RbCN3H4 (Pnma): theory against experiment

Volume: calculated: r²SCAN+rVV10 9.86 Å³/atom | expt.: 10.13 Å³/atom (10 K, diffraction)